First-principles data

B1 ZrN, +2% strain applied along the [111] axis
functional: PBEsol
electronic DOS in a window of about ±0.2 eV centered on the Fermi energy: 0.327 states/eV per atom
Fermi velocity averaged over the Fermi surface: 10.12 10⁵ m/s
strain energy per atom: 4.802 meV atom⁻¹
stress along the uniaxial loading direction (positive for tension): 6.557 GPa

2H-TaS2, at a pressure of 6 GPa
functional: PBE+rVV10L
electronic DOS in a window of about ±0.2 eV centered on the Fermi energy: 0.750 states/eV per atom

Hf2Nb2TiC5 (I4mm), at 2 GPa
functional: PBEsol
electronic DOS in a window of about ±0.2 eV centered on the Fermi energy: 0.278 states/eV per atom

Ag2SeP (R-3m), at 7.5 GPa
functional: PBE
electronic DOS in a window of about ±0.2 eV centered on the Fermi energy: 0.460 states/eV per atom
Fermi velocity averaged over the Fermi surface: 7.168 10⁵ m/s

ordered CoSi0.5Ge0.5 (Pmc2_1)
functional: PBEsol
electronic DOS in a window of about ±0.2 eV centered on the Fermi energy: 0.739 states/eV per atom

intermetallic WMoRu5Ir (Amm2)
functional: WC
electronic DOS in a window of about ±0.2 eV centered on the Fermi energy: 0.863 states/eV per atom

CrTi2HfN4 (chromium titanium hafnium nitride) (Pmmm), biaxially strained by +2% in the (001) plane
functional: PBEsol
electronic DOS in a window of about ±0.2 eV centered on the Fermi energy: 0.402 states/eV per atom
spin polarisation in the vicinity of the Fermi level: -5.30 %
maximum local spin moment: 1.867 μ_B
strain energy per atom: 13.19 meV atom⁻¹
avg. in-plane stress (+ = tension): 10.83 GPa

SrBaRhO4 (strontium barium rhodium oxide) (I4mm), biaxially strained by -2.4% in the (001) plane
functional: PBE
remark: doubtful
electronic DOS in a window of about ±0.2 eV centered on the Fermi energy: 0.462 states/eV per atom
spin polarisation in the vicinity of the Fermi level: -27.77 %
maximum local spin moment: 0.472 μ_B

intermetallic NbNi3 (Pmmn)
functional: AM05
electronic DOS in a window of about ±0.2 eV centered on the Fermi energy: 0.659 states/eV per atom

NbReB (Fmmm), +3% uniaxial strain along [001]
functional: PBEsol
electronic DOS in a window of about ±0.2 eV centered on the Fermi energy: 0.666 states/eV per atom
strain energy per atom: 13.55 meV atom⁻¹
stress along the uniaxial loading direction (positive for tension): 11.97 GPa

TiPt2PdSi4 (Pm)
functional: AM05
electronic DOS in a window of about ±0.2 eV centered on the Fermi energy: 0.569 states/eV per atom

CeAuSn (P63mc), -1% uniaxial strain along [0001]
functional: RPBE
electronic DOS in a window of about ±0.2 eV centered on the Fermi energy: 2.329 states/eV per atom
spin polarisation in the vicinity of the Fermi level: 94.98 %
maximum local spin moment: 0.770 μ_B

intermetallic MoFeIn (I4mm), using the MoFeAl cell parameters
functional: LAK
electronic DOS in a window of about ±0.2 eV centered on the Fermi energy: 0.472 states/eV per atom
Fermi velocity averaged over the Fermi surface: 4.526 10⁵ m/s
spin polarisation in the vicinity of the Fermi level: -13.27 %
maximum local spin moment: 2.013 μ_B

intermetallic ZrAl2Sn (Pmm2)
functional: WC
electronic DOS in a window of about ±0.2 eV centered on the Fermi energy: 0.418 states/eV per atom

delta-VN
functional: RPBE
electronic DOS in a window of about ±0.2 eV centered on the Fermi energy: 0.870 states/eV per atom
Fermi velocity averaged over the Fermi surface: 4.184 10⁵ m/s

intermetallic Ru3Ga4 (C2/m), biaxially strained by -0.5% in the (100) plane
functional: revPBE
electronic DOS in a window of about ±0.2 eV centered on the Fermi energy: 0.746 states/eV per atom

intermetallic WMoCo2Al4 (Pmm2), biaxially strained by +1% in the (001) plane
functional: PBEsol
remark: not the ground state
electronic DOS in a window of about ±0.2 eV centered on the Fermi energy: 0.853 states/eV per atom
spin polarisation in the vicinity of the Fermi level: 5.38 %
maximum local spin moment: 0.845 μ_B

B4SbN3 (P-43m)
functional: rSCAN
electronic DOS in a window of about ±0.2 eV centered on the Fermi energy: 0.066 states/eV per atom

CeNi4Si (Cmmm), -1.5% biaxial strain in the (001) plane
functional: PBE
remark: doubtful
electronic DOS in a window of about ±0.2 eV centered on the Fermi energy: 0.952 states/eV per atom

CsCl-type ZnAg
functional: PBE
electronic DOS in a window of about ±0.2 eV centered on the Fermi energy: 0.253 states/eV per atom
Fermi velocity averaged over the Fermi surface: 13.94 10⁵ m/s
GH: 21.01 GPa
Young's modulus (Voigt–Reuss–Hill average): 58.52 GPa
elastic tensor component C11: 95.83 GPa
elastic tensor component C12: 88.79 GPa
measured: C11 101.9 GPa (ultrasonic pulse-echo data of Matsuo 1980)

intermetallic Co2Cu3 (R-3m), biaxially strained by -3% in the (0001) plane
functional: LDA
electronic DOS in a window of about ±0.2 eV centered on the Fermi energy: 0.954 states/eV per atom
spin polarisation in the vicinity of the Fermi level: -50.49 %
maximum local spin moment: 1.289 μ_B

GeHg2SnO5 (P3m1)
functional: PBE+D3(BJ)
electronic DOS in a window of about ±0.2 eV centered on the Fermi energy: 0.172 states/eV per atom

TaMo (Cmmm), +2.4% shear strain between [100] and [010]
functional: PBE
electronic DOS in a window of about ±0.2 eV centered on the Fermi energy: 0.721 states/eV per atom
Fermi velocity averaged over the Fermi surface: 6.493 10⁵ m/s
strain energy per atom: 1.456 meV atom⁻¹
σ_shear: 1.193 GPa

In2Sb2Se3Te3 (Imm2), -2% strain applied along the [001] axis
functional: r²SCAN
remark: doubtful
electronic DOS in a window of about ±0.2 eV centered on the Fermi energy: 0.349 states/eV per atom